First-principles data

Experimentally, Ni (Fm-3m) has a C12 of 154.9 GPa (single crystal, 300 K), a C44 of 123.5 GPa (10 MHz pulse-echo), an ordered moment of 0.6 μB (for Ni, reduced to saturation at 0 K), a Poisson's ratio of 0.31 (fcc, 298 K), a longitudinal speed of sound of 6.04 km/s (polycrystal, 295 K) and a transverse speed of sound of 2.96 km/s (polycrystal, 293 K).
Task: estimate the GGA-PBE result for face-centered cubic nickel.
Answer: C12 160.1 GPa, C44 132.8 GPa, largest local spin magnetic moment μ_spin 0.661 Bohr magnetons, ν_H 0.292, longitudinal wave speed c_L in a polycrystal 6.062 km s⁻¹ and aggregate shear-wave velocity V_S 3.285 km s⁻¹

Q: What does r²SCAN give for CoPtAl2 (#225)?
A: The C12 is 142.6 GPa, the C44 is 120.5 GPa, the largest local spin magnetic moment μ_spin is 1.324 Bohr magnetons, the ν_H is 0.285, the longitudinal wave speed c_L in a polycrystal is 5.610 km s⁻¹ and the aggregate shear-wave velocity V_S is 3.076 km s⁻¹.

Q: What does r²SCAN give for full-Heusler VMn2Si (remark: doubtful)?
A: The C12 is 96.63 GPa, the C44 is 122.8 GPa, the largest local spin magnetic moment μ_spin is 3.274 Bohr magnetons, the ν_H is 0.286, the longitudinal wave speed c_L in a polycrystal is 5.382 km s⁻¹ and the aggregate shear-wave velocity V_S is 2.947 km s⁻¹.

Q: What does GGA-PBE give for VNiSi (#216)?
A: The C12 is 129.9 GPa, the C44 is 86.01 GPa, the largest local spin magnetic moment μ_spin is 0.807 Bohr magnetons, the ν_H is 0.311, the longitudinal wave speed c_L in a polycrystal is 6.895 km s⁻¹ and the aggregate shear-wave velocity V_S is 3.613 km s⁻¹.

In experiments on Co (Fm-3m), the C12 is 160 GPa (298 K), the C44 is 92 GPa (298 K) and the Poisson's ratio is 0.337 (β (fcc), 298 K). In experiments on Co (P63/mmc), the longitudinal speed of sound is 5.827 km/s (298 K) and the transverse speed of sound is 3.049 km/s (298 K). In experiments on Co (cubic close-packed (fcc), nanocrystalline, Fm-3m), the ordered moment is 1.8 μB (film, 21.6 nm, for Co, 300 K, SQUID magnetometry).
Q: What does r²SCAN give for fcc cobalt metal?
A: The C12 is 177.0 GPa, the C44 is 169.0 GPa, the largest local spin magnetic moment μ_spin is 1.880 Bohr magnetons, the ν_H is 0.283, the longitudinal wave speed c_L in a polycrystal is 6.307 km s⁻¹ and the aggregate shear-wave velocity V_S is 3.470 km s⁻¹.

In experiments on Mn (γ), the ordered moment is 2.3 μB (for Mn, antiferromagnetic state).
Task: estimate the GGA-PBEsol result for elemental manganese (#229).
Answer: C12 249.9 GPa, C44 146.4 GPa and largest local spin magnetic moment μ_spin 0.631 Bohr magnetons

Task: estimate the GGA-PBEsol result for NbCo3 (#221) (in the NbZn3 lattice).
Answer: C12 50.75 GPa, C44 74.35 GPa, largest local spin magnetic moment μ_spin 0.812 Bohr magnetons, ν_H 0.206, longitudinal wave speed c_L in a polycrystal 4.281 km s⁻¹ and aggregate shear-wave velocity V_S 2.606 km s⁻¹

Experiment gives CrN (Fm-3m) an ordered moment of 2.4 μB (for Cr, in the orthorhombic phase below the Néel point, by neutron diffraction). Experiment gives CrN (Fm-3m) a Poisson's ratio of 0.22 (film).
Task: estimate the GGA-PBEsol result for rocksalt chromium(III) nitride (#225) (remark: not the ground state).
Answer: C12 105.8 GPa, C44 68.91 GPa, largest local spin magnetic moment μ_spin 1.737 Bohr magnetons, ν_H 0.303, longitudinal wave speed c_L in a polycrystal 7.363 km s⁻¹ and aggregate shear-wave velocity V_S 3.917 km s⁻¹

As measured, Ni2MnGa (Fm-3m) has a C12 of 143 GPa (L2_1), a C44 of 103 GPa (L2_1) and an ordered moment of 3.84 μB (L2_1 austenite, for Mn, neutron diffraction).
Q: What does GGA-PBEsol give for cubic Heusler Ni2MnGa?
A: The C12 is 181.8 GPa, the C44 is 122.8 GPa, the largest local spin magnetic moment μ_spin is 3.190 Bohr magnetons and the ν_H is 0.393.

Task: estimate the GGA-PBEsol result for VMn2Tl (#225) (remark: doubtful).
Answer: C12 105.3 GPa, C44 39.79 GPa, largest local spin magnetic moment μ_spin 2.868 Bohr magnetons, ν_H 0.406, longitudinal wave speed c_L in a polycrystal 3.713 km s⁻¹ and aggregate shear-wave velocity V_S 1.476 km s⁻¹

Q: What does GGA-PBEsol give for HfCoSi (#216)?
A: The C12 is 116.5 GPa, the C44 is 37.94 GPa, the largest local spin magnetic moment μ_spin is 0.418 Bohr magnetons, the ν_H is 0.364, the longitudinal wave speed c_L in a polycrystal is 4.965 km s⁻¹ and the aggregate shear-wave velocity V_S is 2.299 km s⁻¹.

Q: What does GGA-PBEsol give for elemental ruthenium (#225) (remark: doubtful)?
A: The C12 is 253.4 GPa.